{"compound": "rhombohedral InSe", "system": "biaxially strained by +2.4% in the (0001) plane, cell otherwise fixed", "method": "HSE06+D3(BJ)", "calculated bandgap energy [eV]": 0.8, "experiment": "unstrained InSe (rhombohedral, R3m): band gap = 1.32 eV (indirect)"}
{"compound": "Ta2ZrC2", "space_group": "Immm", "method": "HISS", "calculated bandgap energy [eV]": 0.0}
{"compound": "VNbN2", "space_group": "Imm2", "system": "uniaxially strained by +2.4% along [001], zero transverse strain", "method": "OFR2", "calculated bandgap energy [eV]": 0.0}
{"compound": "CrMoV2", "space_group": "Fm-3m", "method": "HISS", "calculated bandgap energy [eV]": 0.0}
{"compound": "AuAgN4Te2", "space_group": "P-1", "method": "DSH+SOC", "calculated bandgap energy [eV]": 0.7}
{"compound": "Ba3Y4O9", "space_group": "R3", "method": "HSE06", "calculated bandgap energy [eV]": 4.7, "experiment": "band gap = 5.59 eV (powder, diffuse reflectance)"}
{"compound": "Cr3Si", "space_group": "Fm-3m", "method": "r2SCAN+rVV10", "remark": "doubtful", "calculated bandgap energy [eV]": 0.0, "experiment": "Cr3Si (A15, Pm-3n): band gap = 0 eV (metallic, no gap)"}
{"compound": "Pt2MnMg", "space_group": "Pmmm", "system": "at 1.5 GPa", "method": "HSE06", "calculated bandgap energy [eV]": 0.0}
{"compound": "SnInZn3Se2", "space_group": "R-3m", "method": "HSE06", "calculated bandgap energy [eV]": 0.0}
{"compound": "ZrYF6", "space_group": "Fm-3m", "system": "using the ScZrF6 cell parameters", "method": "SCAN", "calculated bandgap energy [eV]": 0.0}
{"compound": "BaSbO3", "space_group": "R-3", "system": "(11-20)-plane biaxial strain: -2.25%", "method": "HSE06", "remark": "doubtful: two programs disagree under PBEsol", "calculated bandgap energy [eV]": 1.7, "experiment": "unstrained BaSbO3 (breathing-distorted cubic perovskite, Fm-3m): smallest direct gap = 2.54 eV (powder, 300 K, diffuse reflectance spectroscopy)"}
{"compound": "Zn4HgS3Se2", "space_group": "R3m", "method": "HSE06", "calculated bandgap energy [eV]": 1.2}
{"compound": "ScGaGe2O7", "space_group": "C2", "method": "PBEsol", "calculated bandgap energy [eV]": 3.5}
{"compound": "Cd5S2Se2Te", "space_group": "R3m", "method": "HISS", "calculated bandgap energy [eV]": 1.1}
{"compound": "Al2Ga5P3Sb4", "space_group": "R3m", "system": "biaxially strained by +3% in the (0001) plane, cell otherwise fixed", "method": "HSE06", "calculated bandgap energy [eV]": 0.0}
{"compound": "AlGa4N3As2", "space_group": "Imm2", "method": "PBEsol", "calculated bandgap energy [eV]": 0.0}
{"compound": "MgCd5S4Se2", "space_group": "Pmm2", "method": "RS-DDH", "calculated bandgap energy [eV]": 2.4}
{"compound": "ordered Ge0.375Si0.625", "space_group": "R3m", "system": "using the Sn3Si5 cell parameters", "method": "HISS+SOC", "calculated bandgap energy [eV]": 1.1}
{"compound": "tetradymite Te2Bi2S", "method": "HISS+SOC", "calculated bandgap energy [eV]": 0.2, "experiment": "band gap = 0.22 eV (polycrystal, from the Seebeck coefficient against temperature)"}
{"compound": "GaAlIn2As2Sb2", "space_group": "Pm", "method": "QSGW", "calculated bandgap energy [eV]": 0.8}
{"compound": "ordered Mg0.6Zn0.4", "space_group": "P-3m1", "method": "HSE06", "calculated bandgap energy [eV]": 0.0}
{"compound": "MgAg2SiS3Se", "space_group": "Cm", "method": "HSE06", "calculated bandgap energy [eV]": 2.3}
{"compound": "monoclinic Ga2S3", "system": "at 2 GPa", "method": "MN12-SX", "calculated bandgap energy [eV]": 3.1, "experiment": "Ga2S3 (Cc) at ambient pressure: band gap = 2.8 eV"}
{"compound": "β-V2O5", "system": "biaxially strained by +2.4% in the (001) plane, cell otherwise fixed", "method": "LDA", "calculated bandgap energy [eV]": 1.3, "experiment": "unstrained V2O5 (Pmmn): band gap = 2.17 eV"}
{"compound": "wurtzite BeO", "space_group": "P63mc", "method": "MS-B86bl", "calculated bandgap energy [eV]": 7.9, "experiment": "band gap = 10.6 eV"}
{"compound": "Bi2Te3", "space_group": "Cm", "method": "MGGAC", "calculated bandgap energy [eV]": 1.0, "experiment": "Bi2Te3 (tetradymite-type, R-3m): band gap = 0.13 eV (300 K)"}
{"compound": "CuScSe2", "space_group": "C2/m", "method": "HSE06", "calculated bandgap energy [eV]": 1.6}
{"compound": "ordered In0.6Al0.4Sb", "space_group": "R3m", "method": "DD-r2SCANH", "calculated bandgap energy [eV]": 0.9}
{"compound": "K4IBrCl2F4", "space_group": "Amm2", "method": "HSE06", "calculated bandgap energy [eV]": 3.4}
{"compound": "Al2In3Sb2As3", "space_group": "R3m", "system": "uniaxial strain ε = -1% along [1-100]", "method": "r2SCAN0+SOC", "calculated bandgap energy [eV]": 0.9}
{"compound": "Ga6AuLa", "space_group": "P4/mmm", "system": "at 15 GPa", "method": "HSE06", "calculated bandgap energy [eV]": 0.0}
{"compound": "La2TeSeO6F2", "space_group": "P1", "method": "DD-RSH-CAM+SOC", "calculated bandgap energy [eV]": 7.2}